Simulation summary

formula, space group, case, theory, remark, result, experimental value
zinc blende AlP, -, -1% axial strain in the [001] direction, GFN1-xTB (tight binding), -, strain energy E_s 0.435 meV per atom; uniaxial normal stress (compression negative) -0.654 GPa, -
WC-type CMo, -, at p = 15 GPa, DFT-PBEsol, -, ab-plane ρ × λ 14.77 10⁻¹⁶ Ω m²; c-axis resistivity–mean free path product 17.86 10⁻¹⁶ Ω m², -
fcc Pt, -, -, DFT-PBEsol, -, average DOS within approximately ±0.4 eV of the Fermi level 1.494 states/eV per atom; G_Hill 66.07 GPa; Hill-averaged Young's modulus 184.2 GPa; elastic stiffness constant C11 360.3 GPa; elastic stiffness constant C12 254.9 GPa; elastic stiffness constant C44 76.84 GPa, "shear modulus 64 GPa (fcc), Young's modulus 172 GPa (293 K), C11 347 GPa (fcc), C12 251 GPa (cubic, single crystal, 298 K), C44 76.5 GPa (single crystal, 300 K)"
Cd2HgSSe2, "I-4m2, No. 119", -, PET-OMat-S (machine-learned potential), without LO-TO splitting, highest-frequency Γ mode without LO–TO splitting 235 cm⁻¹, -
rhombohedral N3Na, -, +1% axial strain in the [0001] direction, DFT-r2SCAN, -, mean transverse strain ε_trans -0.410 %, -
galena (PbS), -, at p = 1 GPa, DFT-PBEsol, -, G_Hill 34.09 GPa; Hill-averaged Young's modulus 86.97 GPa; elastic stiffness constant C11 160.1 GPa; elastic stiffness constant C12 16.73 GPa; elastic stiffness constant C44 19.67 GPa; Hill-averaged Poisson ratio 0.275, "PbS (Fm-3m) at ambient pressure: Young's modulus 70.2 GPa (300 K, ultrasonic pulse-echo), C44 24.8 GPa (300 K); PbS (cubic, Fm-3m) at ambient pressure: shear modulus 33 GPa (293 K, polycrystal average from single-crystal data); PbS (galena, Fm-3m) at ambient pressure: C12 29.8 GPa (single crystal, 298 K), Poisson's ratio 0.28 (isotropic mean value for mineral); PbS (rock salt, Fm-3m) at ambient pressure: C11 127 GPa (300 K)"
AsCMoTa, "P3m1, No. 156", -, SevenNet-l3i5 (machine-learned potential), -, lowest optical phonon frequency at Γ (imaginary shown as negative) 94.30 cm⁻¹, -
L1₁-ordered CuPt, -, -, DFT (LDA), -, mean atomic volume 13.0 Å³ per atom, -
W, Im-3m, -, DFT-PBE, -, mean atomic volume 16.1 Å³ per atom, "volume 15.85 Å³/atom (298 K, diffraction)"
Li, Im-3m, at 2 GPa, DFT-PBE, -, average DOS within approximately ±0.2 eV of the Fermi level 0.466 states/eV per atom; average Fermi velocity 8.300 10⁵ m/s; G_Hill 4.55 GPa; Hill-averaged Young's modulus 12.71 GPa; elastic stiffness constant C11 21.19 GPa; elastic stiffness constant C12 19.87 GPa, "Li (Im-3m) at ambient pressure: C11 13.4 GPa (single crystal), C12 11.4 GPa (single crystal, 298 K, adiabatic); Li (bcc, Im-3m) at ambient pressure: Young's modulus 11.7 GPa; Li (β (bcc, A2), Im-3m) at ambient pressure: shear modulus 4.2 GPa"
hexagonal Na3Sb, -, -, GLLB-SC, -, electron effective mass m* 0.15 mₑ, -
LaNi2Si2, "I4/mmm, No. 139", -, DFT-r2SCAN, -, average DOS within approximately ±0.2 eV of the Fermi level 0.712 states/eV per atom; direction-averaged Drude plasma frequency 4.621 eV; in-plane Drude plasma frequency 4.348 eV; intraband plasma energy for polarisation parallel to the c axis 5.123 eV; orientation-averaged ρλ product 11.86 10⁻¹⁶ Ω m²; ab-plane ρ × λ 12.48 10⁻¹⁶ Ω m², -
ordered Cs0.75K0.25H, "Pm-3m, No. 221", -, PET-OMAD-S (machine-learned potential), doubtful: the cell and its end members may not have kept one structure, "E_mix (ref. KH and CsH, both Fm-3m) 20.68 meV per atom", -
WC-type MoP, -, at p = 8 GPa, PET-OMAD-S (machine-learned potential), -, B_0 256 GPa, "MoP (WC-type hexagonal, P-6m2): bulk modulus 213 GPa (powder, 300 K, high-pressure synchrotron XRD)"
Mo3Ti, "Cmmm, No. 65", -, PET-OMat-S (machine-learned potential), -, mean atomic volume 15.9 Å³ per atom, -
B2NP, P3m1, +3.6% shear strain between [11-20] and [1-100], DFT-PBEsol, -, polycrystalline shear wave velocity 7.650 km/s; Debye temperature from elastic constants 1219 K, -